Computed values

At the r²SCAN level, Rb2Au2ICl5 (space group P1) shows a heat of formation of -1.17 eV atom⁻¹. According to PBE, MnP-type molybdenum monoarsenide has a heat of formation of -0.24 eV atom⁻¹. According to PBEsol, Si4Ge3C (space group P-43m) has a heat of formation of 0.20 eV atom⁻¹. At the r²SCAN level, Sr2SbVO6 (space group No. 38) (remark: doubtful: it includes the strain energy of another functional's geometry) shows a heat of formation of -2.48 eV atom⁻¹. At the PBE level, PtPdSe2S2 (space group No. 14) (remark: doubtful: it includes the strain energy of another functional's geometry) shows a heat of formation of -0.26 eV atom⁻¹. At the PBEsol level, Zr3TiO8 (space group No. 121) (remark: doubtful: it includes the strain energy of another functional's geometry) shows a heat of formation of -3.44 eV atom⁻¹. At the LAK level, Hf3Zr3N4 (space group Cm) (remark: doubtful: it includes the strain energy of another functional's geometry) shows a heat of formation of -1.42 eV atom⁻¹. According to optB88-vdW, Ba2Si3Ge (space group Imm2) (remark: doubtful: it includes the strain energy of another functional's geometry) has a heat of formation of -0.39 eV atom⁻¹. According to PBEsol, Li2In5Ag (space group No. 139) has a heat of formation of -0.17 eV atom⁻¹. According to PBE, TiGaO3 (space group R3c) (remark: doubtful: it includes the strain energy of another functional's geometry) has a heat of formation of -2.22 eV atom⁻¹. According to PBEsol, K4ZnAs2 (space group R-3m) has a heat of formation of -0.46 eV atom⁻¹. At the rVV10 level, Sn4S5TeSe2 (space group No. 8) (remark: doubtful: it includes the strain energy of another functional's geometry) shows a heat of formation of -0.35 eV atom⁻¹. According to PBEsol, In2GaAs3 (space group No. 156) has a heat of formation of -0.21 eV atom⁻¹. At the PET-MAD-S 1.6+D3(BJ) (machine-learned potential) level, a two-dimensional structure of indium monotelluride (space group No. 187) (1 monolayer) shows a heat of formation of -0.39 eV atom⁻¹. According to r2SCAN+rVV10, ScInN2 (space group No. 59) (remark: doubtful: it includes the strain energy of another functional's geometry) has a heat of formation of -1.12 eV atom⁻¹. According to PBE, Zr2SnGeO8 (space group No. 121) (remark: doubtful: it includes the strain energy of another functional's geometry) has a heat of formation of -2.46 eV atom⁻¹. At the PW91 level, Al4PAs3 (space group No. 38) shows a heat of formation of -0.56 eV atom⁻¹. At the PBE level, Ge3SSeTe (space group P3m1) (remark: doubtful: it includes the strain energy of another functional's geometry) shows a heat of formation of -0.16 eV atom⁻¹. At the PBE level, Sc3P2 (space group No. 83) shows a heat of formation of -1.22 eV atom⁻¹. According to PBE, Ti12BCSi4 (space group No. 189) has a heat of formation of -0.66 eV atom⁻¹. At the LDA level, tin disulfide (space group No. 227) shows a heat of formation of -0.49 eV atom⁻¹. As measured, SnS2 (berndtite, P-3m1) has a formation enthalpy of -40 kcal/mol. According to PBEsol, Au2CuSn3 (space group P-3m1) has a heat of formation of -0.18 eV atom⁻¹. At the PET-MAD-S 1.6 (machine-learned potential) level, CsNa4Ba (space group No. 187) shows a heat of formation of 0.02 eV atom⁻¹. According to r²SCAN, a two-dimensional structure of WMoO6 (space group No. 6) (1 monolayer) (remark: doubtful: it includes the strain energy of another functional's geometry) has a heat of formation of -2.12 eV atom⁻¹. According to r²SCAN, Sc2In4AlGaN8 (space group No. 38) (remark: doubtful: it includes the strain energy of another functional's geometry) has a heat of formation of -0.61 eV atom⁻¹. According to r²SCAN, MnP-type palladium monogermanide (space group No. 62) (remark: doubtful: it includes the strain energy of another functional's geometry) has a heat of formation of -0.42 eV atom⁻¹. According to PBEsol, TaNbN2 (space group No. 7) has a heat of formation of -1.34 eV atom⁻¹. At the r2SCAN+D3(BJ) level, InGa3Te2Se2 (space group P3m1) shows a heat of formation of -0.52 eV atom⁻¹. According to r2SCAN+D3(BJ), zinc-blende BP (space group F-43m) (remark: doubtful: it includes the strain energy of another functional's geometry) has a heat of formation of -0.50 eV atom⁻¹. Measurements on it find a formation enthalpy of -115.5 kJ/mol (298 K, fluorine combustion calorimetry). According to PET-OMAD-S (machine-learned potential), zinc-blende gallium bismuthide has a heat of formation of 0.06 eV atom⁻¹. At the SCAN level, MgCdSSe (space group P3m1) (remark: doubtful: it includes the strain energy of another functional's geometry) shows a heat of formation of -1.14 eV atom⁻¹. At the r2SCAN+rVV10 level, GeBi2Se2Te2 (space group No. 160) (remark: doubtful: it includes the strain energy of another functional's geometry) shows a heat of formation of -0.23 eV atom⁻¹.